DFT results

HSE06 run on tetragonal GePdNi2Si2 (P4mm) finished: lowest q = 0 optical phonon frequency ν_opt (minus sign if imaginary) = 91.67 cm⁻¹
LDA run on tetragonal WRuCu2 (I-4m2) finished: density of electronic states g(E) within roughly 0.2 eV on either side of the Fermi level = 0.480 states/eV per atom, avg. Fermi velocity vF = 3.120 10⁵ m/s
r²SCAN run on tetragonal Hf2Ni (I4/mcm) finished: V/N = 18 Å³ per atom; vs observed: volume = 17.95 Å³/atom (diffraction)
r²SCAN run on monoclinic ScInS3 (P21/m) finished: calculated VBM–CBM gap = 2.0 eV
HSE06 run on tetragonal ordered Ba0.5Sr0.5GaAl (P4mm) finished: calculated VBM–CBM gap = 0.0 eV
HSE06 run on rhombohedral Ba2FeGa (R3m) finished: highest spin magnetic moment among all atomic sites = 2.930 μ_B
PET-OMAD-S (machine-learned potential) run on tetragonal PbGeP2 (I-42d) finished: highest phonon frequency at q = 0 for the cell used in the calculation = 368.5 cm⁻¹
HSE06 run on hexagonal V4GaGeC2 (P-6m2) (remark: doubtful: it includes the strain energy of another functional's geometry) finished: ΔHf = -0.6 eV/atom
HSE06 run on monoclinic ordered MgLaAuSi1.5Ge0.5 (C2) finished: V/N = 20 Å³ per atom
r²SCAN run on tetragonal ordered Cs0.5Rb1.5Te (P-4m2) finished: V/N = 54 Å³ per atom
GGA-PBEsol run on tetragonal CaZr2Pt3 (P4/mmm) finished: ΔHf = -0.9 eV/atom
LDA run on orthorhombic ordered Ba0.5Sr0.5Si2 (Immm) (remark: doubtful: it includes the strain energy of another functional's geometry) finished: ΔHf = -0.4 eV/atom